Calculated properties

Compound  Symmetry  Case  Theory  Remark  Result  lab value
Cs1 F6 Li1 Zr1  P312  -  LDA  doubtful: it includes the strain energy of another functional's geometry  formation enthalpy -3.7 eV per atom  -
Al1 Co1 Ta4  P4/mcc  -  MACE-MPA-0 (machine-learned potential)  -  second-order elastic constant C44 82.03 GPa; VRH Poisson's ratio 0.335; longitudinal sound velocity vl (polycrystalline) 4.921 km/s; transverse wave speed cT in a polycrystalline solid 2.453 km/s; θD from the mean sound velocity 320.6 K  -
Bi1 Se6 Sn5  C2/m  (010) surface plane, 18.6 Å thin film  HSE06  -  calculated band gap 0.0 eV  -
Cu5 Pd7  C2/m  -  vdW-DF-cx  -  calculated band gap 0.0 eV  -
Ca3 Zn1  Pnma  -  PBEsol  without LO-TO splitting  highest phonon wavenumber at q = 0 (without LO–TO splitting) 176 cm⁻¹  -
Ga2 O7 Si2  C2/m  Pb-for-Ga substitution, 1 of 8 replaced  PBEsol  -  net μ_spin per cell 0.998 μ_B; largest local spin magnetic moment μ_spin 0.194 μ_B  -
hexagonal Mn3Sn  P63/mmc  In-for-Sn substitution, 1 of 6 replaced  HISS  doubtful: the result may owe much to the strain of another method's geometry  electronic DOS in a window of about ±0.4 eV centered on the Fermi energy 0.429 states/eV per atom; spin polarization around the Fermi energy -54.48 %; net μ_spin per cell 73.84 μ_B; largest local spin magnetic moment μ_spin 4.202 μ_B  -
TiVSn2S8  P2/m  sheet, 1 layer  rVV10  -  cleavage energy 0.4 J/m^2  -
cubic CaZrF6  Fm-3m  (001) surface plane, 8.5 Å thin film  HISS  -  calculated band gap 10.3 eV  -
Cu1 Fe2 Ti2 Zr1  I4mm  -  PBEsol  -  formation enthalpy -0.3 eV per atom  -
Mo3 Nb5  P4/mmm  (110) surface plane, 6.8 Å thin film  PBEsol  doubtful  electronic DOS in a window of about ±0.2 eV centered on the Fermi energy 1.002 states/eV per atom  -
Ba2 Ho1 O6 Ta1  Fm-3m  (110) surface plane, 11.9 Å thin film  PBEsol  -  magnetic moment per atom 0.4 μB/atom  -
MoFeRh14  P4/mmm  neutral Rh vacancy (site 1 of 5), 32-atom cell  r²SCAN  -  average outward movement of the atoms coordinating the defect site -0.016 Å; max. displacement of host atoms 0.035 Å  -
In5Al3As4Sb4  R3m  -  r²SCAN  -  unit-cell parameter a 4.371 Å; lattice constant c 85.80 Å  -
Fe2 Pt1 Re1  C2/m  -  BLYP  not the ground state  calculated band gap 0.0 eV  -
Co3 Fe2 Ge1  P-3m1  (10-10) surface plane, 10.3 Å thin film  r2SCAN+rVV10  -  magnetic moment per atom 1.8 μB/atom  -
Al2 Cu1 Fe1 Ir2 Ti2  P-4m2  neutral Ti vacancy, 32 atoms per supercell, pure elements as reference  LDA  doubtful: it includes the strain energy of another functional's geometry  energy of formation 3.6 eV  -
trigonal Li2ZrF6  -  -  r²SCAN  -  atomic volume 11 A^3/atom  volume = 11.12 Å³/atom (diffraction)
Ag1 Au2 Zn4  R-3m  (0001) surface plane, 6.9 Å thin film  r²SCAN  doubtful  work function 4.1 eV  -
Ge1 O8 Si1 Sn1 Zr1  I-4m2  -  PBEsol  -  effective mass of electrons 0.40 m_e  -
TaNb3N4  Imm2  -  r²SCAN  -  unit-cell parameter a 2.950 Å; b-axis length 11.52 Å; lattice constant c 5.109 Å  -
Pd1 Sc1 Zn4  F-43m  neutral H at an interstitial site, 24 atoms per supercell, pure elements as reference  PBEsol  -  energy of formation 0.6 eV  -
Al1 Ru1 Zr1  P-62m  (10-10) surface plane, 21.0 Å thin film  PBEsol  -  electronic DOS in a window of about ±0.2 eV centered on the Fermi energy 0.696 states/eV per atom  -
Pb1 Po1  Fm-3m  neutral Pb on the Po site, Po-rich limit, 32-atom supercell  r²SCAN  -  energy of formation 2.7 eV  -